When Zr3Ge3N8 [R3] is calculated with PBE (remark: doubtful: it includes the strain energy of another functional's geometry), the ΔE$_f$ is -0.61 eV per atom. When AlBAs2 [Amm2] is calculated with PBE+D3(BJ), the ΔE$_f$ is 0.46 eV per atom. We ran GW (G0W0@PBE) on ordered Sn$_{0.5}$Ge$_{0.5}$O$_2$ [P2/c, monoclinic] (under biaxial strain of -3.6% in the (100) plane) and found that its theoretical E$_g$^dir is 3.858 eV. When GeSi$_2$C$_3$ [C2/m, monoclinic] is calculated with PBEsol, the ΔE$_f$ is 0.51 eV per atom. When WTi$_3$Se$_2$Te$_6$ [P3m1, trigonal] is calculated with rev-vdW-DF2, the average DOS within approximately ±0.4 eV of the Fermi level is 0.617 states/eV per atom. When WN (tungsten mononitride) [P6$_3$mc, hexagonal] is calculated with rev-vdW-DF2, the atomic volume is 11.7 Å³/atom. Experimentally, WN (P-6m2) has a volume of 10.23 Å³/atom (diffraction). We ran r2SCAN+D3(BJ) on SnPtSSe$_3$ [P3m1, trigonal] and found that its ΔE$_f$ is -0.47 eV per atom. We ran PBE on ScTaInC [P$\bar{6}$m2, hexagonal] (P$\bar{6}$m2-ordered, unlike-pair fraction 0%) and found that its ΔE$_f$ is -0.49 eV per atom. We ran PBE on ordered Cd$_{0.25}$Zn$_{0.75}$Se [P3m1, trigonal] and found that its minimum optical phonon frequency ω$_{min}$ at the Γ point (imaginary modes negative) is 33.80 cm^-1. When MgZn$_2$O$_3$ [Cm, monoclinic] is calculated with MACE-MPA-0 (machine-learned potential), the ΔE$_f$ is -1.97 eV per atom. When BaReO$_3$ [P6$_3$/mmc, hexagonal] is calculated with PBE, the atomic volume is 15.4 Å³/atom. When InGaAl2N4 [P3m1] is calculated with PBE, the theoretical E$_g$^dir is 1.060 eV. When PbTi2SiO8 [P3m1] (at 1 GPa) is calculated with PBEsol0, the theoretical E$_g$^dir is 4.097 eV. We ran PBEsol on HfZrGe$_2$O$_8$ [P$\bar{4}$m2, tetragonal] and found that its electron band mass is 0.55 m₀. When TiCo [Pm$\bar{3}$m, cubic] is calculated with PBE (remark: not the ground state), the elastic-constant Debye temperature T$_D$ is 453.6 K. Experiment gives TiCo (Pm-3m) a Debye temperature of 400 K (from elastic constants, quoted from Siethoff). We ran PBE+D3(BJ) on ordered In$_{0.5}$Al$_{0.5}$N [P3m1, trigonal] (10 GPa) and found that its theoretical energy gap is 1.09 eV. Experiment gives In0.5Al0.5N (alloy, wurtzite, P63mc) an optical gap of 2.56 eV (film, sputtered on sapphire, degenerate n-type 10^20-10^21 cm-3, Burstein-Moss shifted).